Calculated properties

PBE predicts that the (10-13) face of hexagonal SrBeSi [P6_3/mmc] has a surface energy of 1.02 J/m². LDA gives cubic LaMg2 [Fd-3m] a volume of 26.2 Å³ per atom. Experiment gives it a volume of 28.14 Å³/atom (diffraction). r²SCAN+rVV10 gives monoclinic CdTeO4 [P2/c] a formation energy of -1.24 eV per atom. r2SCAN predicts that Mg2IrH7 [R-3m] has a calculated band gap of 2.68 eV. r2SCAN gives monoclinic Li2BaO2 [C2/c] a density of 4.38 g/cm³ and a cohesive energy of 4.39 eV/atom. PBEsol gives zircon-type DyVO4 a density of 5.86 g/cm³. band alignment in G0W0 (on r²SCAN's bands) gives the (0001) surface of ZnCl2 [R-3m] an ionisation energy by G0W0 of 9.61 eV and an electron affinity by G0W0 at the most stable face of 2.86 eV. r2SCAN predicts that tetragonal CdZnTe2 [I-42d] has a formation energy of -0.56 eV per atom. r2SCAN predicts that cubic NaLi3H4 [Pm-3m] has a calculated band gap of 4.10 eV. PBEsol gives tetragonal LaCuSnSb [P4/nmm] a net magnetic moment of 0.00 μB per atom. r²SCAN+U, scaled to measurement gives monoclinic BaSrZnCl6 [P2_1] an energy of Mn²⁺'s emission from r2SCAN+U of 1.82 eV. PBE-D3 gives Zn-ZIF with Br at the 2-, 4- and 5-positions of the linker a refractive index of 1.537, a static permittivity of 2.70 and a largest sphere that fits of 9.49 Å. HSE06 gives monoclinic Bi(IO3)2Cl [C2] a calculated least direct gap of 4.17 eV. r2SCAN gives hexagonal Pd2PtSn3 [P6_3/mmc] a density of 10.47 g/cm³, an energy above competing phases of 5 meV/atom, a cohesive energy of 4.48 eV/atom and a states at Fermi level of 0.39 per eV per atom. HSE06 gives hexagonal KZnP [P6_3/mmc] a calculated band gap of 1.77 eV. r2SCAN gives B8 BaO a calculated least direct gap of 2.93 eV. As measured, BaO (NaCl type, Fm-3m) has a smallest direct gap of 3.98 eV (single crystal, 2 K, direct gap at X point). r²SCAN predicts that Ge grown at 550 °C and doped with Ga to 10^20.29 cm⁻³ (remark: an upper limit) has a log10 of the compensating charge per cm³ of 12. r2SCAN gives H at an interstitial site in cubic LaNi4Ag [F-43m] a binding energy of one added H atom of 0.43 eV, a volume that one added H atom takes up of 4.1 Å³ and a change of the cell's net moment with one H atom added of -0.63 μB. r²SCAN+rVV10 predicts that orthorhombic K2ZnTe2 [Ibam] has a formation energy of -1.03 eV per atom. r2SCAN predicts that trigonal ZrMo2O8 [P-3m1] has a formation energy of -2.53 eV per atom. r²SCAN+rVV10 predicts that the (01-12) face of rhombohedral TaReO6 [R-3] has an ionization potential of 7.81 eV. r2SCAN predicts that MgAl6SiC4O4 [F-43m] has a formation energy of -1.49 eV per atom. r2SCAN gives tetragonal MgGa [I4_1/a] a density of 4.12 g/cm³, an energy above competing phases of 8 meV/atom, a cohesive energy of 2.44 eV/atom and a states at Fermi level of 0.31 per eV per atom. PBE predicts that orthorhombic Y3Ni2In [Amm2] has a volume of 22.8 Å³ per atom.